First-principles data

| Compound | Space group | System | measured | Method | Remark | Result |
|---|---|---|---|---|---|---|
| H<sub>4</sub>FeO<sub>2</sub>Cl<sub>2</sub> | #12 | - | - | HSEsol | - | max. atomic spin moment m<sub>s</sub> 3.672 Bohr magnetons |
| wolframite-type MgWO<sub>4</sub> | - | - | - | DFT (PBEsol) | doubtful | hole conductivity effective mass (directional harmonic mean) 2.444 m0 |
| Te | #221 | biaxially strained by -3.6% in the (001) plane | unstrained Te (P3221): volume 33.77 Å³/atom (diffraction) | PET-OMAD-S (machine-learned potential) | - | cell volume per atom 29.8 Å^3/atom |
| Ba<sub>2</sub>HfTiO<sub>6</sub> | #225 | - | BaHf0.5Ti0.5O3 (alloy, amorphous): optical gap 4.6 eV (film, spectroscopic ellipsometry) | DFT (PBE) | - | calculated E<sub>gap</sub> 2.51 eV |
| Mn2Cd2N | Cmmm | - | - | DFT (PBE) | - | cell volume per atom 15.5 Å^3/atom |
| Bi<sub>2</sub>FeAlO<sub>6</sub> | #146 | biaxially strained by +2.4% in the (11-20) plane | - | DFT (PBE) | doubtful | hole conductivity effective mass (directional harmonic mean) 2.355 m0 |
| ReSeTe | - | isolated sheet | - | DFT (PBE) | doubtful | electron work function 4.13 eV |
| PbSnS<sub>2</sub> | #166 | lattice fixed to that of PbSnSe<sub>2</sub> | unstrained PbSnS2 (Pnma): optical gap 1.05 eV | DFT (r2SCAN) | - | calculated E<sub>gap</sub> 0.49 eV |
| rock-salt SrTe | #225 | - | - | DFT (PBE) | without LO-TO splitting | highest phonon wavenumber at q = 0 (without LO–TO splitting) 117 cm^-1 |
| AgCu<sub>4</sub>NiSn<sub>2</sub> | #38 | biaxially strained by +1% in the (100) plane | - | MACE-MPA-0 (machine-learned potential) | - | ΔE vs. the undeformed cell 1.096 meV/atom; mean in-plane stress σ<sub>∥</sub> (positive = tensile) 1.131 GPa |
| P<sub>2</sub>Se<sub>3</sub> | #166 | - | - | PBE+D3(BJ) | without LO-TO splitting | highest phonon wavenumber at q = 0 (without LO–TO splitting) 363 cm^-1 |
| Cu | #225 | - | shear modulus 45.5 GPa (polycrystal, 293 K), Young's modulus 130 GPa (fcc, 298 K), C11 176.2 GPa (fcc), C12 119.9 GPa (fcc, single crystal, 298 K, adiabatic), C44 75.3 GPa (fcc, single crystal, 298 K), Poisson's ratio 0.35 (fcc, 293 K) | DFT (PBEsol) | doubtful | isotropic shear modulus μ (Hill approximation) 62.14 GPa; Hill-averaged Young's modulus 166.8 GPa; single-crystal elastic constant C11 217.9 GPa; single-crystal elastic constant C12 154.6 GPa; single-crystal elastic constant C44 97.36 GPa; isotropic Poisson ratio (VRH) 0.342 |
| Gd3Zn2Si3 | Cmcm | - | - | PBE+U | - | calculated band gap on the k-point mesh, which may exceed the true gap (0 if below 0.1 eV) 0.00 eV |
| TiGeSi | F222 | - | - | DFT (LDA) | - | N(E) within ~0.2 eV of E<sub>F</sub> 0.374 states/eV per atom |
| B20 NiSi | #198 | +3% uniaxial strain parallel to [110] | unstrained NiSi (Pnma): band gap 0 eV (metallic, no gap) | DFT (PBE) | - | calculated E<sub>gap</sub> 0.00 eV |
| Fe<sub>6</sub>CoPt | #123 | +1% biaxial (001) strain at constant perpendicular cell length | - | EAM (force field) | - | ΔE vs. the undeformed cell 3.225 meV/atom; mean in-plane stress σ<sub>∥</sub> (positive = tensile) 4.386 GPa |